Simulation summary

DFT-HSE06 predicts that Li2TlNpO6 in R3 has a theoretical electronic band gap of 2.37 eV.
DFT-HSE06 predicts that C6H6N2O2S in P21/c has a theoretical electronic band gap of 4.14 eV.
DFT-HSE06 gives Lu2GeO5 in P2_1/c, monoclinic a theoretical electronic band gap of 5.47 eV.
r²SCAN+rVV10 gives Fr2NaLuBr6 in Fm-3m, cubic a theoretical electronic band gap of 5.04 eV.
DFT-r2SCAN gives EuRhGeH in P4/nmm, tetragonal a theoretical electronic band gap of 0.00 eV.
r²SCAN+rVV10 gives C15H10Cl4N2O5 in P-1, triclinic a theoretical electronic band gap of 3.65 eV.
DFT-HSE06 gives BiSCl in Pnma a theoretical electronic band gap of 2.58 eV. As measured, it has a band gap of 1.89 eV (experimental value quoted from Springer Materials).
DFT-r2SCAN predicts that Ba2Au4Zn3In in P-4m2, tetragonal has a theoretical electronic band gap of 0.00 eV.